Crystal	Space group	System	measured	Functional	Remark	Calculated E_g^dir [eV]
monoclinic AgZnGaTe3(010)	Cm	4.3 Å film	-	DFT-HSE06	-	2.572
monoclinic InGa3AlP5	Cm	-	-	DFT-HSE06	-	2.143
monoclinic Rb2Li2PbO4(010)	C2/m	6.9 Å film	-	DFT-HSE06	-	2.124
orthorhombic SrMgGe(001)	Pnma	4.2 Å film	-	HISS	-	0.732
monoclinic SnZnS2	Cm	ultrathin sheet, 1 layer	-	HSE06+D3	-	3.154
tetragonal stannic sulfide (SnS2)	I-42d	(110) facet, 10.1 Å film	bulk SnS2 (CdI2 type (C6), P-3m1): smallest direct gap = 2.88 eV (direct transition, optical absorption)	MS0	-	2.003
half-Heusler TiIrAs	F-43m	(110) surface, 6.2 Å film	-	HISS+SOC	-	0.521
trigonal Li2BaSrBi2	P-3m1	-	-	HSE12s	-	1.138
orthorhombic Ca2MgSbBi	Cmc2_1	-	-	optB88-vdW	-	0.748
tetragonal KNa2VSe4(100)	I-42m	3.7 Å film	-	BEEF-vdW	-	1.264
chalcopyrite CuBSe2(110)	I-42d	7.4 Å film	-	DFT-HSE06	-	2.292
triclinic H2InPO5(100)	P-1	10.4 Å film	-	HISS	-	4.584
tetragonal AgZn2GaS4(100)	I-42m	5.5 Å film	-	HISS	-	3.131
orthorhombic SrMgZn2F8(010)	Cmmm	10.6 Å film	-	DFT-HSE06	-	6.607
trigonal CaZn2Bi2(10-11)	P-3m1	3.5 Å film	-	r2SCAN+SOC	-	0.779
InNbO4	P2/c	-	-	DFT-HSE06	-	5.025
orthorhombic ScPoBr	Pmmn	-	-	HSEsol	-	0.979
tetragonal RbNaS(100)	P4/nmm	4.7 Å film	-	TASK	doubtful: the result may have an error that comes from the set-up or the analysis	2.182
orthorhombic In3Al2As4Sb(010)	Imm2	8.5 Å film	-	DFT-PBEsol	-	0.791
monoclinic Bi2OS2	C2/m	ultrathin sheet, 1 layer	bulk Bi2OS2 (tetragonal layered, CeOBiS2 type, P4/nmm): band gap = 0.99 eV (powder, diffuse reflectance)	r2SCAN+D3(BJ)	-	2.292
orthorhombic Ge2SeTe	Pmc2_1	ultrathin sheet, 2 layers	-	DFT (LDA)	doubtful: the cells may differ in a second way, such as a distortion that only some of them made, so their differences needn't come from the stated change	0.643
stannous selenide (SnSe)	-	film, in (110) orientation,, about 8 Å thick, with S for the outermost Se	-	HSE03	-	1.096
monoclinic CdZn3S3Te	Cm	-	-	DFT-HSE06	-	1.212
trigonal SrBeSbH(11-20)	P3m1	16.8 Å film	-	DFT-HSE06	-	2.158